Simulation summary

Task: estimate the PBE+D3 result for fluorite SiO2 (remark: doubtful: it includes the strain energy of another functional's geometry).
Answer: structural energy difference relative to the P43212 form 1052 meV/atom

Task: estimate the DFT (PBE) result for ZrHf in P-6m2 (at 1.5 GPa).
Answer: cell parameter a 3.201 angstrom, cell parameter along the c axis 5.103 angstrom, calculated density 9.892 g cm⁻³, mean nearest-neighbour (NN) spacing 3.150 angstrom, smallest first-neighbour distance of zirconium 3.150 angstrom and longest Zr bond length in the first coordination shell 3.201 angstrom

Task: estimate the r2SCAN+D3(BJ) result for a 2D form of GaIn3Se4 (remark: doubtful).
Answer: electron affinity χ 4.48 eV

When NiSi (Pnma) is measured, the volume is 12.15 Å³/atom (diffraction).
Task: estimate the optB86b-vdW result for NiSi in Pmmn.
Answer: atomic volume 11.6 Å3/atom